DFT results

Q: What does rSCAN give for Ti2AlS4 (space group Fd-3m) (at 9 GPa)?
A: The calculated Eg is 0.00 eV.

Q: What does DFT (PBEsol) give for ordered W₀.₅Mo₀.₅ (space group Cmmm, no. 65) ((001) in-plane biaxial strain of -4.5%)?
A: The calculated Eg is 0.00 eV.

In experiments on unstrained Cu2FeSnS4 (tetragonal stannite, I-42m), the band gap is 1.32 eV (powder, UV-Vis-NIR absorption).
Q: What does DFT (PBE) give for copper iron tin sulfide (Cu₂FeSnS₄) (space group I-42m, no. 121) (+4.5% axial strain along [110] at fixed cross-section)?
A: The calculated Eg is 0.00 eV.

Experiment gives CdSe (P63mc) a band gap of 1.74 eV (α, 298 K).
Task: estimate the r²SCAN+D3(BJ) result for cadmoselite (cadmium selenide).
Answer: calculated Eg 1.12 eV

As measured, unstrained NiP2 (C2/c) has an optical gap of 0.73 eV (298 K).
Task: estimate the DFT (PBEsol) result for monoclinic nickel diphosphide ((100) in-plane biaxial strain of -0.8%).
Answer: calculated Eg 0.29 eV

Task: estimate the HSEsol result for GeSi₂ (space group C2/m, no. 12).
Answer: calculated Eg 1.00 eV

Experimentally, unstrained Ga2O3 (α, corundum, R-3c) has a band gap of 5.1 eV.
Q: What does DFT (PBE) give for corundum-type gallium(III) oxide (uniaxial strain ∥ [0001]: +2.4%)?
A: The calculated Eg is 2.21 eV.

Q: What does HSE06@PBE give for KBiHf₂O₆ (space group Amm2, no. 38)?
A: The calculated Eg is 5.20 eV.

Q: What does r²SCAN+D3(BJ)-ATM give for K₃TaO₈ (space group I-42m, no. 121) ((001) in-plane biaxial strain of +0.75%)?
A: The calculated Eg is 3.98 eV.

Q: What does HSE06 hybrid DFT give for WMoSi4 (space group P2) (+3% biaxial strain in the (001) plane)?
A: The calculated Eg is 0.41 eV.

In the lab, In0.5Ga0.5P (alloy, F-43m) at ambient pressure shows a band gap of 1.9 eV (295 K).
Task: estimate the DFT (PBE) result for ordered In₀.₅Ga₀.₅P (space group Cm, no. 8) (at a pressure of 2 GPa).
Answer: calculated Eg 1.28 eV

Task: estimate the DFT-LDA result for ordered MoS₀.₅Se₁.₅ (space group P-3m1, no. 164) ((0001) in-plane biaxial strain of +1.5%).
Answer: calculated Eg 0.44 eV

Experimentally, GaP (F-43m) has a band gap of 2.25 eV (zincblende, indirect).
Q: What does GW (G0W0 from PBE) give for 3C-gallium(III) phosphide?
A: The calculated Eg is 2.25 eV.

Q: What does optB88-vdW give for PtZnSi (space group F-43m, no. 216) (at the lattice parameters of PtCdSi)?
A: The calculated Eg is 0.00 eV.

Q: What does HSE06@PBE give for ordered Sn₀.₂₅Si₀.₇₅O₂ (space group C2, no. 5)?
A: The calculated Eg is 5.29 eV.

Q: What does optB88-vdW give for ordered Rb₀.₅Li₀.₅Te (space group P6₃/mmc, no. 194) (at a pressure of 1.5 GPa)?
A: The calculated Eg is 0.00 eV.

Task: estimate the PBE+D3(BJ) result for NbWMo₂Se₈ (space group P3m1, no. 156) (at a pressure of 4 GPa).
Answer: calculated Eg 0.00 eV

Experimentally, W0.75Mo0.25S2 (alloy, P63/mmc) has an optical gap of 1.9 eV (1 layer, reflectance contrast at room temperature).
Task: estimate the GFN1-xTB (tight binding) result for ordered W₀.₇₅Mo₀.₂₅S₂ (space group Imm2, no. 44) ((010) in-plane biaxial strain of -2%).
Answer: calculated Eg 1.70 eV

Task: estimate the DFT-LDA result for Cd3MnTe4 (space group Pmm2) (+3% biaxial strain in the (001) plane).
Answer: calculated Eg 0.63 eV

Q: What does GW (G0W0 from PBE) give for ordered Mg₀.₅Cd₀.₅Te (space group R3m, no. 160)?
A: The calculated Eg is 2.27 eV.

Q: What does GW (G0W0 from PBE) give for tin(II) fluoride (SnF₂) (space group Fm-3m, no. 225) (at the lattice parameters of PbF₂)?
A: The calculated Eg is 4.89 eV.

Q: What does HSE06 hybrid DFT give for La2ScAlO6 (space group I4/m) (+3% biaxial strain in the (001) plane, other dimensions held)?
A: The calculated Eg is 5.03 eV.

Q: What does mBJ give for Sr₂ZrTiO₆ (space group Fm-3m, no. 225)?
A: The calculated Eg is 3.45 eV.

Q: What does HSE03 give for Ba₃In₂O₅F₂ (space group I4/mmm, no. 139)?
A: The calculated Eg is 3.12 eV.